C5H2N4 (Pca21): theory against experiment

Volume
- calculated, r2SCAN+rVV10: 11.7 Å³/atom
- lab: 12.49 Å³/atom (295 K, diffraction)